| compound | symmetry | system | method | remark | volume [Å³/atom] | expt. |
|---|---|---|---|---|---|---|
| α-NaMnO2 | C2/m | - | GGA-PBEsol | - | 10.8 | volume = 10.70 Å³/atom (diffraction) |
| Ru2CuAl6 | C2/m, No. 12 | - | r2SCAN meta-GGA | - | 13.8 | - |
| Ba3ZrTi2O9 | P4/mmm | - | GGA-PBEsol | - | 13.3 | - |
| SnGeS3Se | P1, No. 1 | - | r2SCAN meta-GGA | - | 27.5 | - |
| CrB-type HfAl | - | 20 GPa | r2SCAN meta-GGA | - | 16.5 | - |
| Ge3HfO8 | Immm, No. 71 | +0.75% uniaxial deformation along [010] | GGA-PBE | - | 10.7 | - |
| 1T-LiTiS2 | P-3m1 | - | revTPSS | - | 15.6 | volume = 16.03 Å³/atom (diffraction) |
| GeSiC2 | P-6m2, No. 187 | - | GFN1-xTB (tight binding) | doubtful: it relaxed to a cell whose proportions differ from the given one's by over 8% | 17.9 | - |
| B2NP | P3m1, No. 156 | +0.5% uniaxial deformation along [1-100] | GGA-PBEsol | - | 8.7 | - |
| Sr2PbTiO6 | P4mm, No. 99 | +1% uniaxial deformation along [100] | PET-MAD-S 1.6 (machine-learned potential) | - | 13.9 | - |
| K2FeV2O7 | P-421m, No. 113 | - | PBE+U | - | 18.0 | - |
| alpha-WO3 | P4/ncc, No. 130 | +2.4% equibiaxial strain in (001) | GGA-PBEsol | - | 14.1 | unstrained WO3 (P4/ncc): volume = 13.74 Å³/atom (diffraction) |
| alpha-MgH2 | - | - | DFT-LDA | - | 9.7 | volume = 10.27 Å³/atom (diffraction) |
| Ti2MoCu3 | P3m1, No. 156 | 15 GPa | EAM (force field) | - | 13.4 | - |
| PtNi3Al4 | R3, No. 146 | 3 GPa | GGA-PBEsol | - | 12.5 | - |
| Zn2TiGeO6 | R3, No. 146 | - | MACE-MPA-0 (machine-learned potential) | - | 10.5 | - |
| PbGe2SnTe5 | P3m1, No. 156 | ordered, space group P3m1, 30% unlike pairs | rev-vdW-DF2 | - | 30.3 | - |
| Mn2Ni4InGa | R-3m, No. 166 | -2.4% uniaxial deformation along [1-100] | GGA-PBEsol | - | 12.4 | - |
| α-Ga2O3 | R-3c | - | DFT-LDA | - | 9.5 | Ga2O3 (C2/m): volume = 10.44 Å³/atom (273 K, diffraction) |
| In4P3As | Amm2, No. 38 | - | MACE-MPA-0 (machine-learned potential) | - | 27.4 | - |
| MgCuPBr | Pmm2, No. 25 | - | GGA-PBEsol | - | 22.7 | - |
| LaYSc2O6 | R32 | - | GGA-PBE | - | 13.2 | - |
| monoclinic InGaO3 | C2/m, No. 12 | -1% uniaxial deformation along [010] | GGA-PBEsol | - | 12.3 | unstrained InGaO3 (P63/mmc): volume = 11.42 Å³/atom (diffraction) |
| Si | Ia-3, No. 206 | - | GGA-PBEsol | - | 18.2 | volume = 18.26 Å³/atom (diffraction) |
| Al2CuSn | C2/m, No. 12 | 0.5 GPa | PET-OMat-S (machine-learned potential) | doubtful | 18.1 | - |
| Ca3SnI8 | P3m1 | - | rev-vdW-DF2 | - | 40.3 | - |
| gamma-Ge3N4 | Fd-3m, No. 227 | - | PET-OMAD-S (machine-learned potential) | - | 9.9 | - |
| In2Ga2As3P | P3m1, No. 156 | +2% equibiaxial strain in (10-10) | GGA-PBEsol | - | 25.4 | - |
| TaNbAl6 | Cmmm, No. 65 | -2.25% equibiaxial strain in (010) | WC | - | 15.1 | - |
| Mo4GaSe4S4 | Cm, No. 8 | -1.5% uniaxial deformation along [001] | GGA-PBEsol | - | 18.3 | - |
| Hf2ZrNbO8 | P-4m2, No. 115 | - | GGA-PBEsol | - | 10.7 | - |
| KLaCrO4 | I4mm, No. 107 | - | CHGNet 0.3.0 (machine-learned potential) | - | 13.9 | - |